{"formula": "NiHI(11-20) slab", "sg": "P6_3/mmc, #194", "case": "11.1-Å-thick slab", "xc": "PBE", "work function φ [eV]": 5.23}
{"formula": "CuAl4", "sg": "Immm", "case": "(001) surface, 14.0 Å film", "xc": "PBEsol", "work function φ [eV]": 4.00}
{"formula": "cupric telluride", "case": "neutral vacant Te site in a sheet, 32-atom host supercell", "xc": "PBEsol", "remark": "doubtful", "work function φ [eV]": 4.57}
{"formula": "PdNiGaAs (palladium nickel gallium arsenide)", "sg": "Pmn2_1, #31", "case": "(100) slab, 7.0-Å-thick slab", "xc": "r2SCAN+rVV10", "work function φ [eV]": 4.83}
{"formula": "RuNi", "case": "(101) film, about 8 Å thick ({111} on the underlying cubic axes), with Cu for the outermost Ni", "xc": "PBE", "work function φ [eV]": 4.99}
{"formula": "ZrWN2", "sg": "P-6m2", "case": "(11-20) surface, 5.5 Å film", "xc": "r²SCAN", "work function φ [eV]": 3.10}
{"formula": "elemental ruthenium", "case": "(0001) thin film, about 8 Å thick, with iridium in place of the outermost ruthenium", "xc": "PBEsol", "work function φ [eV]": 5.57}
{"formula": "MnAl12", "sg": "Im-3", "case": "(001) surface, 11.1 Å film", "xc": "PBEsol", "work function φ [eV]": 4.03}
{"formula": "TiGeSi", "sg": "Fdd2", "case": "(010) surface, 8.6 Å film", "xc": "PBEsol", "work function φ [eV]": 3.86}
{"formula": "CaAl2C2", "sg": "P2/m", "case": "(110) surface, 10.0 Å film", "xc": "PBEsol", "work function φ [eV]": 3.37}
{"formula": "SnMgTiTe4 (tin magnesium titanium telluride)", "case": "2D sheet", "xc": "WC", "remark": "doubtful", "work function φ [eV]": 4.86}
{"formula": "Y2Sc2InN5 (yttrium scandium indium nitride)", "sg": "C2/m, #12", "case": "(100) slab, 19.1-Å-thick slab", "xc": "r²SCAN", "work function φ [eV]": 3.32}
{"formula": "CoCu intermetallic", "sg": "P-6m2, #187", "case": "(11-20) slab, 12.3-Å-thick slab", "xc": "PBEsol", "work function φ [eV]": 4.55}
{"formula": "PtPdTe4", "sg": "C2/m", "case": "(010) surface, 8.1 Å film", "xc": "LDA", "work function φ [eV]": 5.01}
{"formula": "2H-TaS2", "sg": "P63/mmc", "case": "sheet, 3 layers", "xc": "PBE+D3(BJ)", "work function φ [eV]": 5.95, "experiment": "TaS2 (P63/mmc): work function 5.6 eV"}
{"formula": "LaIrSi3", "sg": "I4mm", "case": "(100) surface, 8.5 Å film", "xc": "rVV10", "work function φ [eV]": 4.20}
{"formula": "PdNiZn2 intermetallic", "sg": "Pmmm, #47", "case": "(110) slab, 4.3-Å-thick slab", "xc": "PBE", "work function φ [eV]": 4.50}
{"formula": "LiZn3 intermetallic", "sg": "P6_3/mmc, #194", "case": "(0001) slab, 4.3-Å-thick slab", "xc": "r²SCAN", "work function φ [eV]": 3.89}
{"formula": "LiYAlSi2", "sg": "Imm2", "case": "(100) surface, 8.1 Å film", "xc": "PBE", "work function φ [eV]": 3.77}
{"formula": "chromium(IV) oxide", "case": "(100) thin film, about 9 Å thick, with sulfur in place of the outermost oxygen", "xc": "PBEsol", "work function φ [eV]": 5.74}
{"formula": "HfZrN2", "sg": "P4/mmm", "case": "(110) surface, 9.0 Å film", "xc": "PBEsol", "work function φ [eV]": 2.23}
{"formula": "NaCl-type lutetium monosulfide(110) slab", "case": "5.6-Å-thick slab", "xc": "PBE", "work function φ [eV]": 2.60}
{"formula": "anti-CdCl2-type yttrium hypocarbide(11-20) slab", "case": "7.2-Å-thick slab", "xc": "PBE", "work function φ [eV]": 2.78, "experiment": "Y2C (R-3m): work function 2.9 eV (polycrystal, photoelectron spectroscopy)"}
{"formula": "TiCoSi (titanium cobalt silicide)", "sg": "Pnma, #62", "case": "(100) slab, 12.1-Å-thick slab", "xc": "r²SCAN", "work function φ [eV]": 4.90}
{"formula": "hcp gold(0001) slab", "sg": "P6_3/mmc, #194", "case": "17.1-Å-thick slab", "xc": "revPBE+D3(BJ)", "work function φ [eV]": 5.04, "experiment": "Au (Fm-3m): work function 5.1 eV (approximate)"}
{"formula": "rhombohedral elemental antimony(0001) slab", "sg": "R-3m, #166", "case": "7.4-Å-thick slab", "xc": "LDA", "work function φ [eV]": 4.61, "experiment": "Sb (A7, R-3m): work function 4.56 eV (photoelectric)"}
{"formula": "Li4CaN2 (lithium calcium nitride)", "sg": "I4_1/amd, #141", "case": "(110) slab, 4.0-Å-thick slab", "xc": "PBE+D3", "work function φ [eV]": 1.95}
{"formula": "vanadium trichloride", "case": "2D sheet", "xc": "PBEsol", "work function φ [eV]": 5.66}
{"formula": "germanium carbide(11-20) slab", "sg": "R-3m, #166", "case": "6.5-Å-thick slab", "xc": "LDA", "work function φ [eV]": 4.89}
{"formula": "Ru2CoNi3Al6", "sg": "Cmmm", "case": "(010) surface, 6.2 Å film", "xc": "PBEsol", "work function φ [eV]": 4.78}
{"formula": "Ni3Sn4 intermetallic", "sg": "C2/m, #12", "case": "(001) slab, 5.0-Å-thick slab", "xc": "LDA", "work function φ [eV]": 4.63}
{"formula": "WGeSi(110) slab", "sg": "I4mm, #107", "case": "4.6-Å-thick slab", "xc": "PBE", "work function φ [eV]": 4.49}